* PtP<sub>2</sub>SnSe<sub>6</sub> in C2, 2D sheet, 2 layers: DFT (r2SCAN) theoretical E<sub>g</sub> 1.0 eV
* L12 Cu<sub>3</sub>Ag in Pm-3m: r²SCAN+D3(BJ)-ATM theoretical E<sub>g</sub> 0.0 eV
* Mo4Se4TeS3, sheet: hybrid DFT (HSE06) theoretical E<sub>g</sub> 0.2 eV
* epsilon-MoO<sub>3</sub>, 2D sheet, 3 layers: DFT (r2SCAN) theoretical E<sub>g</sub> 2.3 eV [experiment: bulk MoO3 (Pnma): optical gap 3.05 eV (approximate)]
* LiIO3 in P63: WC theoretical E<sub>g</sub> 2.9 eV [experiment: optical gap 4.0 eV (single crystal, approximate one-photon absorption edge)]
* Si<sub>3</sub>Ge<sub>2</sub>Sn in Imm2, (100) surface plane, 6.1 Å film, hydrogen-capped: hybrid DFT (HSE06) theoretical E<sub>g</sub> 1.8 eV
* Mg<sub>3</sub>P<sub>2</sub> in P-3m1, (10-11) surface plane, 12.5 Å film: DFT (PBEsol) theoretical E<sub>g</sub> 1.4 eV [experiment: bulk Mg3P2 (Ia-3): band gap 1.6 eV (approximate value)]
* HfSnO4 in I41md, (110) surface, 4.8 Å film: LAK theoretical E<sub>g</sub> 3.0 eV
* PbBr<sub>2</sub> in R-3m, 2D sheet, 2 layers: GLLB-SC theoretical E<sub>g</sub> 4.8 eV [experiment: bulk PbBr2 (Pnma): band gap 4.1 eV (8 K, two-photon excitation spectroscopy)]
* TiMoCo in Ima2, (010) surface, 8.8 Å film: DFT (r2SCAN) theoretical E<sub>g</sub> 0.0 eV
* PdZnAl<sub>4</sub> in I422, (100) surface plane, 9.3 Å film: DFT (PBE) theoretical E<sub>g</sub> 0.0 eV
* ordered CuIn<sub>0.5</sub>Al<sub>0.5</sub>O<sub>2</sub> in P-3m1, (10-10) surface plane, 5.3 Å film: DFT (LDA) theoretical E<sub>g</sub> 0.6 eV
* InGaAlAs<sub>3</sub> in P3m1, (11-20) surface plane, 6.2 Å film: DFT (PBE) theoretical E<sub>g</sub> 0.5 eV
* thortveitite-type In<sub>2</sub>Si<sub>2</sub>O<sub>7</sub>: GW (G0W0@PBEsol) theoretical E<sub>g</sub> 5.3 eV
* AlN, (001) surface slab, about 10 Å thick, with In for the outermost Al: PBE0@PBE theoretical E<sub>g</sub> 1.9 eV
* NiAl2 in P21/m: optB88-vdW theoretical E<sub>g</sub> 0.0 eV
* InAl<sub>6</sub> in C2/m, (100) surface plane, 4.7 Å film: DFT (PBE) theoretical E<sub>g</sub> 0.0 eV
* antifluorite Li<sub>2</sub>Se: DFT (PBE) theoretical E<sub>g</sub> 3.0 eV
* Na6MnCl8 in Fm-3m: PBE+rVV10L+U theoretical E<sub>g</sub> 4.1 eV
* ordered Hf<sub>0.5</sub>Ti<sub>0.5</sub>N in P4/nmm, (100) surface plane, 6.3 Å film: DFT (PBEsol) theoretical E<sub>g</sub> 0.0 eV
* Ta9FeCoS6 in P-6: revPBE (remark: doubtful) theoretical E<sub>g</sub> 0.0 eV
* ordered Ge<sub>0.8</sub>Si<sub>0.2</sub> in C2/m, (100) surface plane, 17.2 Å film, hydrogen-capped: HSE06@PBE theoretical E<sub>g</sub> 1.3 eV [experiment: bulk Ge0.8Si0.2 (diamond, random alloy, Fd-3m): band gap 0.85 eV (300 K)]
* CuPt-ordered In2PAs in R3m, (11-20) surface, 4.2 Å film: SCAN theoretical E<sub>g</sub> 1.9 eV
* ordered InSe<sub>0.75</sub>S<sub>0.25</sub>, 2D sheet: DFT (LDA) theoretical E<sub>g</sub> 1.4 eV
* rhombohedral MoS<sub>2</sub>: HSE06@PBE theoretical E<sub>g</sub> 1.3 eV
* white tin (Sn), (100) surface plane, 11.6 Å film: r²SCAN+SOC theoretical E<sub>g</sub> 0.0 eV [experiment: bulk Sn (I41/amd): band gap 0 eV (a metal, no gap)]
* ScAg, (110) surface slab, about 12 Å thick, with Cd for the outermost Sc: DFT (PBEsol) theoretical E<sub>g</sub> 0.0 eV
* Co4SiGe3 in R3: DFT (PBE) theoretical E<sub>g</sub> 0.0 eV
* LaScAlGaO<sub>6</sub> in R3: PBE0 theoretical E<sub>g</sub> 7.2 eV
* wurtzite CdSe in P6<sub>3</sub>mc: DFT (PBE) theoretical E<sub>g</sub> 0.6 eV [experiment: band gap 1.74 eV (hexagonal)]
* InAs, (110) surface slab, about 9 Å thick, with P for the outermost As: HSE03 theoretical E<sub>g</sub> 1.4 eV
* AlB2-type CaGa<sub>2</sub>: DFT (PBEsol) theoretical E<sub>g</sub> 0.0 eV